First-principles data

## NaCl-type ZrAs, +1.5% (001) biaxial strain, out-of-plane dimension fixed
DFT-PBE results
mean distance to the closest neighbouring atom: 2.731 angstrom
distance from zirconium to the closest atom in its first coordination shell: 2.731 angstrom
maximum distance from Zr to its first-shell neighbors: 2.772 angstrom

## TiMoN2 [P4/mmm]
PET-OMAD-S (machine-learned potential) results
lowest zone-centre optic mode frequency (negative when imaginary): -265.3 cm^-1

## B2 MnAu [Pm-3m]
RPBE results
near-Fermi-level density of states (DOS, window half-width ≈ 0.4 eV): 0.570 states/eV per atom
highest spin magnetic moment among all atomic sites: 3.892 Bohr magnetons
expt.: MnAu (phase not stated): ordered moment 4.6 μB (for Mn, neutron diffraction)

## ordered Hf0.5Ti0.5I4 [P2]
DFT (LDA) results
ΔE_f: -1.2 eV atom⁻¹

## ordered In1.5Ga1.5N2As [P3m1], +1% (10-10) biaxial strain, out-of-plane dimension fixed
WC results
near-Fermi-level density of states (DOS, window half-width ≈ 0.4 eV): 0.083 states/eV per atom

## Ti2BiKO6 [P4/mmm], P = 2.5 GPa
DFT-r2SCAN results
remark: doubtful
hole effective mass (harmonic mean over directions): 1.518 m_0

## SnCdO2 [P21/m]
MACE-MPA-0+D3(BJ) (machine-learned potential) results
atomic volume: 17 Å3/atom

## ZnO, +1.5% (0001) biaxial strain
Tersoff (force field) results
atomic volume: 12 Å3/atom
expt.: unstrained ZnO (P63mc): volume 11.90 Å³/atom (298 K, diffraction)

## VTa4N5 [P-6m2]
PET-OMat-S (machine-learned potential) results
remark: without LO-TO splitting
highest optical phonon frequency at Γ: 614 cm^-1

## InAuY [P-62m]
DFT-PBE results
atomic volume: 23 Å3/atom
expt.: volume 22.24 Å³/atom (diffraction)

## Ag2GeO3 [Cmc21]
MACE-MPA-0 (machine-learned potential) results
ΔE_f: -1.0 eV atom⁻¹

## B2 FeV
DFT-PBEsol results
near-Fermi-level density of states (DOS, window half-width ≈ 0.2 eV): 1.335 states/eV per atom
Fermi-surface average of v_F: 2.818 10⁵ m/s
spin polarisation of the electronic states near the Fermi level: 62.36 %
Hill-averaged shear modulus G_H: 61.73 GPa
aggregate Young's modulus Y (VRH): 170.3 GPa
c11: 296.3 GPa
expt.: shear modulus 65.6 GPa (ultrasonic pulse-echo)

## antifluorite Be2C, uniaxially strained by +1.5% along [110]
DFT-PBEsol results
calculated E_gap: 1.0 eV

## alpha-Mg, -3.6% (11-20) biaxial strain, out-of-plane dimension fixed
MEAM (force field) results
lowest zone-centre optic mode frequency (negative when imaginary): 146.6 cm^-1

## Al2GeO5 [Pnma]
MACE-MPA-0+D3(BJ) (machine-learned potential) results
lowest zone-centre optic mode frequency (negative when imaginary): 79.22 cm^-1

## Zn2SnSiO6 [R3]
rigid-ion Morse (force field) results
c44: 41.58 GPa
Poisson's ratio (Voigt–Reuss–Hill average): 0.313
longitudinal wave speed c_L in a polycrystal: 6.381 km s⁻¹
aggregate shear-wave velocity V_S: 3.327 km s⁻¹
Debye characteristic temperature from elastic data: 512.3 K

## Zn2ScSe3F [P-6m2]
DFT-PBE results
remark: doubtful: it includes the strain energy of another functional's geometry
ΔE_f: -1.3 eV atom⁻¹

## InRbCs2F6 [Fm-3m]
MACE-MPA-0 (machine-learned potential) results
K_0: 29 GPa

## NbTa3HfC5 [I4mm], +0.75% (100) biaxial strain
SevenNet-l3i5 (machine-learned potential) results
atomic volume: 12 Å3/atom

## Zn3SiS [P3m1]
DFT-r2SCAN results
theoretical density: 4.522 g/cm^3
mean distance to the closest neighbouring atom: 2.321 angstrom
lattice parameter a: 3.971 angstrom
length of lattice vector c: 6.889 angstrom
Zn-site bond length averaged over the 10 nearest neighbours: 3.007 angstrom

## Ga2TeSe [P-6m2]
PBEsol+D3(BJ) results
remark: doubtful: the gap is so narrow that the bands may be crossed or inverted
calculated E_gap: 0.1 eV
expt.: GaTe0.5Se0.5 (alloy, monoclinic, C2/m): band gap 1.8 eV (nanostructure, photoluminescence)

## Nb2CN [Fd-3m]
SevenNet-0 (machine-learned potential) results
energy relative to the P4/mmm ordering: -9.365 meV per atom

## Si2CGe [P3m1]
PET-OMAD-S (machine-learned potential) results
atomic volume: 15 Å3/atom

## Zn6MgO7 [Imm2]
DFT-PBE results
conduction-band effective mass: 0.17 m_0

## GeSi2 [Cm]
HSE06@PBE results
calculated E_gap: 1.1 eV

## PtRuBe2 [P4/mmm], under +1.2% shear between [100] and [001]
DFT-PBEsol results
remark: without LO-TO splitting
highest optical phonon frequency at Γ: 505 cm^-1

## Sn2Ni3Ag3 [Pm]
DFT-PBEsol results
atomic volume: 15 Å3/atom

## NbAg2 [I4/mmm], at 9 GPa
DFT-r2SCAN results
atomic volume: 16 Å3/atom

## SrSnO2 [Cmc21]
DFT (LDA) results
remark: doubtful: it includes the strain energy of another functional's geometry
ΔE_f: -2.3 eV atom⁻¹

## HgAgH3 [Pm-3m]
PET-MAD-S 1.6 (machine-learned potential) results
ΔE_f: 0.7 eV atom⁻¹

## 6H-SiC [P63mc]
r2SCAN+D4 results
calculated E_gap: 2.4 eV
expt.: band gap 2.86 eV (6H, 300 K)

## natroxalate (NaCO2), uniaxially strained by +1% along [010]
WC results
atomic volume: 12 Å3/atom
expt.: unstrained NaCO2 (P21/c): volume 11.92 Å³/atom (295 K, diffraction)